DFT results

Crystal & Space group & System & experiment & Method & Result \\
\hline
Nb3NiMo4 & P4/mmm & - & - & PET-OMat-S (machine-learned potential) & bulk modulus B0 211 GPa \\
Cu2SiS3 & Cmc21 & - & Cu2SiS3 (Cc): band gap = 2.56 eV (powder) & GW (G0W0@r2SCAN) & calculated direct band gap 2.224 eV \\
Ag2 Ca1 Ga4 Y1 & Amm2, orthorhombic & - & - & PET-OMat-S (machine-learned potential) & modulus of rigidity (Hill average) 34.84 GPa; Young's modulus E in the Hill approximation 88.10 GPa; Poisson's ratio from the Hill-averaged bulk and shear moduli 0.265; vL (polycrystal) 4.117 km/s; aggregate shear-wave velocity VS 2.330 km/s; Debye temperature from elastic wave velocities 283.4 K \\
ordered Mg0.75Zn0.25O & P4/mmm, tetragonal & uniaxial strain ∥ [100]: -3% & - & HSE06 & calculated bandgap energy 4.48 eV \\